## K2ThF6 [P-62m]
HSE06 results
calculated minimum direct energy gap: 8.94 eV
density ρ: 4.84 g/cm^3
energy above the lowest-energy combination of other phases: -15 meV atom⁻¹
expt.: density = 4910 kg/m³ (hexagonal)

## (Br2)(NH3)2 [R-3m]
HSE06 results
calculated minimum direct energy gap: 3.62 eV

## CsBeSbF6 [P21]
r²SCAN results
calculated minimum direct energy gap: 6.11 eV

## delafossite AgTaN2 [R-3m]
HSEsol results
calculated minimum direct energy gap: 2.00 eV
density ρ: 10.02 g/cm^3
energy above the lowest-energy combination of other phases: 249 meV atom⁻¹

## β-nickel diphosphate
HSE06 results
calculated minimum direct energy gap: 5.39 eV

## K2AgPtCl6 [P21/c]
HSEsol results
calculated minimum direct energy gap: 1.11 eV
calculated Eg^SOC: 0.98 eV
density ρ: 3.98 g/cm^3
energy above the lowest-energy combination of other phases: 68 meV atom⁻¹

## NaGaS2 [I-42d]
HSEsol results
calculated minimum direct energy gap: 3.78 eV
density ρ: 2.91 g/cm^3
energy above the lowest-energy combination of other phases: -48 meV atom⁻¹

## Ba4O3I2 [Ibam]
r²SCAN results
calculated minimum direct energy gap: 3.58 eV

## MnGa2Se4 [I-4]
r²SCAN+rVV10 results
calculated minimum direct energy gap: 2.00 eV
expt.: optical gap = 2.5 eV (at 298 K, from a Tauc plot of absorption, on a single crystal)

## Zr3Rh2IrBi3 [Cc]
HSE06 results
calculated minimum direct energy gap: 1.50 eV

## RhTeI [P63mc]
r²SCAN+rVV10 results
calculated minimum direct energy gap: 1.05 eV

## CsTiO2 [P1]
HSE06 results
calculated minimum direct energy gap: 1.46 eV
density ρ: 4.51 g/cm^3

## Ba2CuMoO6 [I4/mmm]
HSE06 results
calculated minimum direct energy gap: 3.16 eV
density ρ: 6.61 g/cm^3

## B2 sodium fluoride
HSE06 results
calculated minimum direct energy gap: 8.81 eV
expt.: NaF (Fm-3m): band gap = 11.0 eV

## K2BiNbO6 [Amm2]
HSE06 results
calculated minimum direct energy gap: 1.41 eV

## SrAl2Te4 [I422]
HSE06 results
calculated minimum direct energy gap: 2.32 eV